{"compound": "MnFeSi4", "space_group": "P4/mmm", "method": "TM", "V/N [Å3/atom]": 12.4}
{"compound": "Ga3GeSe2", "space_group": "Immm, orthorhombic", "method": "r2SCAN", "V/N [Å3/atom]": 19.9}
{"compound": "Cd6S2Te3Se", "space_group": "P1", "method": "LDA", "V/N [Å3/atom]": 28.9}
{"compound": "GaIn4As5", "space_group": "I-4, tetragonal", "method": "rev-vdW-DF2", "V/N [Å3/atom]": 28.4}
{"compound": "InGa4N5", "space_group": "Imm2", "method": "PET-OMAD-S (machine-learned potential)", "V/N [Å3/atom]": 12.1}
{"compound": "ZnLuPO", "space_group": "R-3m, rhombohedral", "method": "PET-OMat-S (machine-learned potential)", "V/N [Å3/atom]": 15.9}
{"compound": "ScTiSi", "space_group": "P4/nmm", "method": "PET-OMat-S (machine-learned potential)", "V/N [Å3/atom]": 18.2}
{"compound": "PbGeS2", "space_group": "Amm2, orthorhombic", "method": "rVV10", "V/N [Å3/atom]": 24.0}
{"compound": "Nb5HfN6", "space_group": "P-6m2, hexagonal", "method": "r2SCAN", "V/N [Å3/atom]": 10.8}
{"compound": "Zr2NaSbTe2", "space_group": "R-3m, rhombohedral", "method": "BEEF-vdW", "V/N [Å3/atom]": 27.7}
{"compound": "SrN6", "space_group": "Fddd, orthorhombic", "system": "P = 2.5 GPa", "method": "PBEsol", "V/N [Å3/atom]": 13.8}
{"compound": "Hg3Cd3Se2S4", "space_group": "Cm, monoclinic", "method": "HISS", "V/N [Å3/atom]": 26.3}
{"compound": "AlIn3P2", "space_group": "Ibam, orthorhombic", "method": "r²SCAN+SOC", "V/N [Å3/atom]": 23.8}
{"compound": "Ti2In", "space_group": "Cmcm", "method": "PET-MAD-S 1.6 (machine-learned potential)", "V/N [Å3/atom]": 18.3}
{"compound": "CdZnSSe", "space_group": "P-6m2", "method": "HSE06", "V/N [Å3/atom]": 19.8}
{"compound": "PdAgO2", "space_group": "Pmmm", "system": "-2% biaxial strain in the (001) plane", "method": "LAK", "V/N [Å3/atom]": 14.1}
{"compound": "V2B3", "space_group": "Cmcm", "system": "+1% uniaxial strain along [100]", "method": "PET-OMat-S (machine-learned potential)", "V/N [Å3/atom]": 8.4, "observed": "unstrained V2B3 (Cmcm): volume 8.41 Å³/atom (diffraction)"}
{"compound": "GaIn3P3Sb", "space_group": "Cm", "method": "PET-OMat-S (machine-learned potential)", "V/N [Å3/atom]": 27.3}
{"compound": "Ge3Si3C2", "space_group": "Pmm2", "method": "N12", "V/N [Å3/atom]": 15.4}
{"compound": "Te2Se", "space_group": "R3m, rhombohedral", "system": "-1.2% biaxial strain parallel to (0001)", "method": "PET-OMAD-S+D3(BJ) (machine-learned potential)", "V/N [Å3/atom]": 26.7}
{"compound": "LaNa2AgI6", "space_group": "R3, rhombohedral", "method": "PBEsol", "V/N [Å3/atom]": 37.5}
{"compound": "Cu2ZrY", "space_group": "Fm-3m, cubic", "method": "r²SCAN+D3(BJ)-ATM", "V/N [Å3/atom]": 18.7}
{"compound": "Ag2Au5Cd", "space_group": "Immm, orthorhombic", "method": "MACE-MPA-0 (machine-learned potential)", "V/N [Å3/atom]": 18.3}
{"compound": "wurtzite InP", "space_group": "P6_3mc, hexagonal", "system": "-1.6% biaxial strain parallel to (11-20)", "method": "r2SCAN", "V/N [Å3/atom]": 25.2, "observed": "unstrained InP (F-43m): volume 25.27 Å³/atom (diffraction)"}